DFT results

We ran vdW-DF3-opt1 on beta-Nb2C [P-31m] and found that its average DOS within approximately ±0.2 eV of the Fermi level is 0.482 states/eV per atom.
When a neutral indium-on-strontium antisite defect in InSr2 [I4/mmm, #139] (periodic cell with 27 atoms) is calculated with AM05, the average DOS within approximately ±0.4 eV of the Fermi level is 0.743 states/eV per atom.
We ran DFT-HSE06 on an yttrium-for-lanthanum substitution in LaN4Ta2 [Cmcm, #63] (site fraction 1/6) and found that its average DOS within approximately ±0.4 eV of the Fermi level is 0.134 states/eV per atom.
When a sheet of HfZrS2Te2 [P2/m] (3 layers) is calculated with MS0 (remark: doubtful), the electron work function is 5.09 eV.
When Fe substituting for Rh in Ca4RhAg3 [R-3m] (1 in 4) is calculated with DFT-PBEsol (remark: doubtful), the total spin moment ms of the cell is 2.324 Bohr magnetons.
When AsPSr3 [P3m1, #156] is calculated with DFT-HSE06 (remark: doubtful: it includes the strain energy of another functional's geometry), the mixing energy relative to Sr3P2 and Sr3As2 in the P-3m1 structure is 2.665 meV per atom.
When a calcium-for-magnesium substitution in AuGaMg2Sr [I4mm, #107] (site fraction 1/10) is calculated with DFT-PBEsol, the ΔE_sub is 0.17 eV.
We ran WC on Ir2Si [Fm-3m, #225] and found that its calculated band gap is 0.00 eV.
When the (1 1 0) face of anatase-type zirconia (film thickness 4.2 Å) is calculated with HSE06@PBE, the calculated direct gap Eg,dir is 4.707 eV. In experiments on bulk ZrO2 (monoclinic, P21/c), the smallest direct gap is 5.3 eV (electron energy loss spectroscopy).
When AlB2-type magnesium diboride is calculated with WC, the average DOS within approximately ±0.4 eV of the Fermi level is 0.232 states/eV per atom.
We ran BLYP on an iridium-for-niobium substitution in indium niobate [P2/c, #13] (site fraction 1/4) and found that its calculated E_LUMO − E_HOMO is 0.000 eV.
We ran DFT-r2SCAN on Cl substituting for S in CsAcS2 [R-3m] (1 in 14) (remark: doubtful) and found that its total spin moment ms of the cell is 0.000 Bohr magnetons and its maximum spin magnetic moment on a single atom is 0.000 Bohr magnetons.
When CuPt3 [P4/mmm, #123] is calculated with vdW-DF2 (remark: doubtful: it includes the strain energy of another functional's geometry), the E_f is 0.09 eV/atom.
We ran DFT-HSE06 on a neutral O vacancy in antiperovskite La3InO [Pm-3m] (40-atom cell) and found that its average DOS within approximately ±0.4 eV of the Fermi level is 0.553 states/eV per atom.
We ran DFT-HSE06 on Zr3Ni [Cmcm] and found that its average DOS within approximately ±0.2 eV of the Fermi level is 0.825 states/eV per atom.
We ran rVV10 on Nb2PdSSe5 [Cm, #8] and found that its E_f is -0.70 eV/atom.
When a (11-20) thin film of AsHgP (thickness t ≈ 9 Å (ordered-cell indices), N substitution at the outermost P sites) is calculated with HSE12s, the E_vac − E_VBM is 5.07 eV.
When Mo2N3 [Cm, #8] is calculated with DFT-r2SCAN, the minimum atomic pair distance r_min is 1.973 Å.
When the (1 0 0) face of CoIn2 [Fddd, #70] (film thickness 3.9 Å) is calculated with HISS, the calculated band gap is 0.00 eV.
We ran vdW-DF3-opt2 on the (0 0 1) face of C4Sc2Zr3 [C2/m, #12] (film thickness 14.1 Å) and found that its electron work function is 2.82 eV.
When a neutral La vacancy (4-fold site) in La3SnO2 [I4/mmm] (30-atom cell, from the pure elements) is calculated with DFT-PBEsol, the defect formation energy is 0.47 eV.
We ran DFT-PBEsol on the (11-20) surface of MnFe2Ni [P-6m2] (4.9 Å film) (remark: doubtful: the cells may differ in a second way, such as a distortion that only some of them made, so their differences needn't come from the stated change) and found that its maximum spin magnetic moment on a single atom is 3.785 Bohr magnetons.
We ran r2SCAN+rVV10 on a neutral tin monovacancy (2-fold site) in CaFeSn3 [I4mm, #107] (periodic cell with 25 atoms) and found that its average DOS within approximately ±0.4 eV of the Fermi level is 0.545 states/eV per atom, its electron spin polarization in an energy window around EF is -33.75 %, its total spin moment ms of the cell is 12.17 Bohr magnetons and its maximum spin magnetic moment on a single atom is 2.826 Bohr magnetons.
When the (110) surface of YAl [Pm-3m] (12.6 Å film) is calculated with DFT-HSE06, the calculated band gap is 0.00 eV.